Computed values

crystal; space group; case; theory; volume per atom [A^3/atom]; measured
GeMo3Si5; I4mm; +2% biaxial strain in the (110) plane; optPBE-vdW; 14.6; -
CV2; P-3m1; +2.4% uniaxial strain along [0001]; HISS; 10.5; unstrained CV2 (Pbcn): volume 10.99 Å³/atom (diffraction)
LaHfSbO6; P312; -0.5% biaxial strain in the (11-20) plane; HSE06 hybrid DFT; 14.2; -
ordered Zr2.5Ti1.5CoAg3; I4mm; -; EAM (force field); 18.3; -
Bi2Ge2Te5; P1; P1 order with 61% unlike pairs; PET-OMat-S (machine-learned potential); 34.0; -
CrTiV; Imma; -; r2SCAN meta-GGA; 14.0; -
rock-salt SnTe; Fm-3m; -; rVV10; 33.7; volume 31.55 Å³/atom (diffraction)
Ba2CaNbO6; C2/m; -; SevenNet-0 (machine-learned potential); 15.9; -